Simulation summary

* Ni6FeW in P4/mmm, No. 123: r²SCAN V/N 11 Å3/atom
* half-Heusler NiMnSb in F-43m, +1.5% biaxial strain in the (001) plane: DFT-LDA electronic DOS in a window of about ±0.2 eV centered on the Fermi energy 0.255 states/eV per atom, average Fermi velocity 7.823 10⁵ m/s, spin polarization around the Fermi energy 88.29 %, highest spin moment of any atom 3.713 Bohr magnetons, E_strain 4.417 meV/atom, avg. in-plane stress (+ = tension) 2.968 GPa; vs measured: unstrained NiMnSb (half-Heusler, F-43m): ordered moment = 3.85 μB (for Mn, spin moment only, XMCD sum rules)
* Ti10TaNb in C2/m: HSE12s electronic DOS in a window of about ±0.4 eV centered on the Fermi energy 1.104 states/eV per atom
* C6H7N3OS in P21/c, No. 14, at 4 GPa: r2SCAN+D3(BJ)-ATM V/N 9 Å3/atom; vs measured: C6H7N3OS (P21/c) at ambient pressure: volume = 10.95 Å³/atom (293 K, diffraction)
* Al4GaInAs4P2 in Cm, No. 8: GGA-PBEsol calculated band gap 1.1 eV
* MnBeSe2 in I-42d: r²SCAN (remark: not the ground state) crystal density 4.375 g cm⁻³, ⟨d_NN⟩ 2.329 Å, a-axis lattice constant 5.613 Å, unit-cell edge length c 10.69 Å, average Mn-site bond length (4 nearest neighbors) 2.545 Å
* Pb2STe in P-1, No. 2: GGA-PBEsol V/N 29 Å3/atom
* KMnF3 in I4/mcm: HSE (remark: not the ground state) highest spin moment of any atom 4.651 Bohr magnetons; vs measured: KMnF3 (Pnma): ordered moment = 4.8 μB (for Mn, 10 K, neutron powder diffraction)